Formula & Symmetry & Case & observed & Theory & Remark & Result \\
\hline
Rh$_3$Cu$_2$In & P4/mmm & - & - & rev-vdW-DF2 & - & total magnetic moment per atom 0.20 μ_B/atom \\
ZrGeO$_4$ (zirconium germanate) & I4$_1$md & at the lattice parameters of ZrPbO$_4$ & - & M06-SX & - & computed minimum direct band gap 3.060 eV \\
Sr3Bi2O8 & R-3m & - & - & PET-OMAD-S (machine-learned potential) & without LO-TO splitting & highest Γ-point phonon frequency 711 cm⁻¹ \\
WRuIr$_2$ & I$\bar{4}$m2 & at the lattice parameters of WRuNi$_2$ & - & r2SCAN & - & frequency of the lowest Γ-point optical mode (negative values denote imaginary frequencies) 179.1 cm⁻¹ \\
Cu3AsS4 & P-43m & +2% uniaxial strain along [110] & unstrained Cu3AsS4 (Pmn21): volume 18.46 Å³/atom (diffraction) & r2SCAN & - & mean atomic volume 18.3 Å^3/atom \\
CrS (chromium(II) sulfide) & P6$_3$/mmc & - & volume 14.81 Å³/atom (diffraction) & MACE-MPA-0 (machine-learned potential) & not the ground state & mean atomic volume 14.3 Å^3/atom \\
AgGa$_3$As$_2$Te$_2$ & P$\bar{4}$m2 & - & - & PBEsol & - & mean atomic volume 26.1 Å^3/atom \\
V2RuNiSn2 & I-42d & - & - & PBEsol & without LO-TO splitting & highest Γ-point phonon frequency 279 cm⁻¹ \\
SrAg$_5$Zn & I$\bar{4}$m2 & - & - & AM05 & - & mean atomic volume 19.2 Å^3/atom \\
KTlI$_2$ & R3m & at the lattice parameters of RbTlI$_2$ & - & r2SCAN & without LO-TO splitting & highest Γ-point phonon frequency 98 cm⁻¹ \\
Y6C3Se2S & C2/m & at 1.5 GPa & - & r2SCAN & without LO-TO splitting & highest Γ-point phonon frequency 468 cm⁻¹ \\
CuSc2O & R3m & +3% biaxial strain in the (0001) plane, other dimensions held & - & r2SCAN & - & frequency of the lowest Γ-point optical mode (negative values denote imaginary frequencies) 138.0 cm⁻¹ \\
InGaSe$_2$ & Cc & - & - & SevenNet-l3i5 (machine-learned potential) & - & Hill shear modulus 9.85 GPa; isotropic Young's modulus in the Voigt–Reuss–Hill (VRH) scheme 25.13 GPa; highest Gamma-point phonon wavenumber of the calculated cell 243.3 cm⁻¹; Poisson's ratio (Hill) 0.275; longitudinal wave velocity of the polycrystalline aggregate 2.518 km s⁻¹; aggregate shear-wave velocity V$_S$ 1.403 km s⁻¹ \\
RhAs$_2$ (rhodium diarsenide) & P2$_1$/c & - & - & r2SCAN & without LO-TO splitting & highest Γ-point phonon frequency 295 cm⁻¹ \\
In2YSi2 & I4/mmm & - & - & r2SCAN & - & E$_{form}$ -0.08 eV atom⁻¹ \\
MgMnCu$_4$Si$_2$S$_8$ & Pm & - & - & DD-r2SCANH & - & maximum local spin moment 4.464 μ_B \\
CaGa2Se2Te2 & Cccm & - & - & r2SCAN & - & m$_e$* 0.34 m_e \\
KHClI & Pm & - & - & PBEsol & - & K$_0$ 6 GPa \\
KAgTe & P$\bar{6}$2m & - & - & PBEsol & - & mean atomic volume 26.9 Å^3/atom \\
Ti$_2$Ni & I4/mmm & (001) in-plane biaxial strain of +1.2% & unstrained Ti2Ni (Fd-3m): volume 14.94 Å³/atom (diffraction) & HSE06 & - & mean atomic volume 14.5 Å^3/atom \\
Zn$_2$HfO$_4$ & C2/m & (010) in-plane biaxial strain of +0.5% & - & PBEsol & - & mean atomic volume 12.8 Å^3/atom \\
SrHOI & P6$_3$mc & - & - & r2SCAN & - & crystallographic density D$_x$ 4.216 g/cm³; average distance from each atom to its closest neighbor 1.895 Å; lattice parameter a 4.277 Å; lattice parameter c 11.51 Å; average distance from the I site to its 13 nearest neighbors 3.513 Å \\
GaAlTe$_2$Se & Cc & - & - & r2SCAN & - & mean atomic volume 30.5 Å^3/atom \\
Sn3GeSi6 & R3m & +2.25% shear strain between [0001] and [11-20] & - & HSEsol & - & computed band gap E$_g$ 0.32 eV \\
Sc$_2$Ir & I4/mmm & - & - & optPBE-vdW & - & electronic DOS in a window of about ±0.2 eV centered on the Fermi energy 1.133 states/eV per atom; Fermi-surface average of v$_F$ 2.692 10⁵ m/s \\
SnPb$_2$Si & R3m & - & - & PET-OMat-S (machine-learned potential) & - & Hill shear modulus 14.88 GPa; isotropic Young's modulus in the Voigt–Reuss–Hill (VRH) scheme 39.21 GPa; elastic stiffness coefficient c$_{11}$ 57.61 GPa; elastic stiffness coefficient c$_{12}$ 26.10 GPa; elastic stiffness coefficient c$_{13}$ 22.63 GPa; elastic stiffness coefficient c$_{33}$ 65.37 GPa \\
LaHfAu$_2$Ga$_2$ & P$\bar{6}$m2 & - & - & SCAN+rVV10 & - & computed band gap E$_g$ 0.00 eV \\
HfSiO4 & I41/amd & -2% biaxial strain in the (110) plane & unstrained HfSiO4 (I41/amd): volume 10.73 Å³/atom (diffraction) & HSE06 & - & mean atomic volume 10.6 Å^3/atom \\
LaRh$_2$B$_2$C & I4/mmm & at the lattice parameters of LaRh$_2$B$_2$N & - & HSE06 & without LO-TO splitting & highest Γ-point phonon frequency 1335 cm⁻¹ \\
Ti4RhPd & P4/mmm & - & - & PBEsol & - & K$_0$ 165 GPa \\
K$_3$Cu$_3$Sb$_2$ & R$\bar{3}$m & - & - & PET-OMAD-S (machine-learned potential) & - & E$_{form}$ -0.18 eV atom⁻¹ \\
BaIn$_4$Bi$_2$ & C2/m & - & - & N12 & - & E$_{form}$ -0.22 eV atom⁻¹ \\